DFT results

Q: What does r²SCAN+rVV10 give for YOCl in R-3m?
A: The average volume per atom is 19 Å³ per atom.
In experiments on YOCl (P4/nmm), the volume is 16.75 Å³/atom (diffraction).

Task: estimate the r²SCAN result for orthorhombic BaSiO3.
Answer: net magnetization 0.0 μB per atom

Task: estimate the r²SCAN result for H in an interstitial position in Ca5YPt2 in P-1.
Answer: H–host binding energy for a single guest atom 0.91 eV, excess volume of the cell with one added H atom over the pristine cell -15.7 Å3 and net spin moment change of the simulation cell after inserting one hydrogen atom 0.00 μ_B

Task: estimate the HSE06 result for Rb2NaHoCl6 in I4/m (remark: 4f levels left out).
Answer: theoretical electronic band gap 6.8 eV

Task: estimate the a learned potential, on slabs that it relaxed and DFT didn't result for Lu2Ni2I in P63/mmc.
Answer: area-weighted surface energy of the Wulff shape (MLIP-relaxed slabs, no DFT relaxation) 0.76 J/m2, area fraction of the dominant facet family in the Wulff shape (MLIP-relaxed slabs, no DFT relaxation) 53 %, flatness of the Wulff polyhedron based on surface slabs relaxed only with a machine-learned force field 2.52, equilibrium crystal shape (ECS) elongation from MLFF-relaxed slabs without DFT relaxation 1 and sphericity of the equilibrium crystal shape from slabs relaxed with a machine-learning potential rather than DFT 0.81

Q: What does r²SCAN+rVV10 give for CdI2-type ZrTe2?
A: The formation energy from the elements is -1.1 eV per atom.
Measurements on it find a formation enthalpy of -294.1 kJ/mol (powder, 298.15 K, fluorine combustion calorimetry).

Q: What does r²SCAN give for KNaMoO4 in C2/m?
A: The net magnetization is 0.0 μB per atom.

Q: What does G0W0 from r²SCAN give for NaLiBa2H6 in Fm-3m (start: r²SCAN)?
A: The smallest direct quasiparticle gap from G0W0 on top of r2SCAN is 4.17 eV and the difference between the direct and fundamental band gaps (G0W0 from r2SCAN) is 0.00 eV.

Task: estimate the HSE (32% exact exchange) result for the C center in Al35Ga9B4N48.
Answer: energy referenced to the fully relaxed bulk binaries 158 meV per cation

Task: estimate the r²SCAN+rVV10 result for PbZn2TiO6 in R3.
Answer: formation energy from the elements -2.0 eV per atom

Q: What does HSE06+D3 give for SrGa2Se4 in Cccm?
A: The average volume per atom is 25 Å³ per atom.

Q: What does r²SCAN+rVV10 give for the (110) surface plane of Ca2LaSiN in P4/mmm?
A: The specific surface energy is 1.0 J/m2.

Q: What does BEEF-vdW give for Li4Ca3O5 in R-3m?
A: The volumetric mass density is 2.77 g cm⁻³.

Q: What does LDA against the same mixture give for CaNi4Ga2 in P42/mnm (compare: mixture)?
A: The LDA decomposition energy (compound minus competing-phase mixture) is 45 meV atom⁻¹.

Task: estimate the diode avalanche simulation with ionisation coefficients from HSE06-matched PBE bands and PBE phonons result for InP (1.1 µm, 1e15 cm⁻³ doping).
Answer: V_(BR) 50.3 V

Q: What does r²SCAN give for MgZnO2 in I41/amd?
A: The net magnetization is 0.0 μB per atom.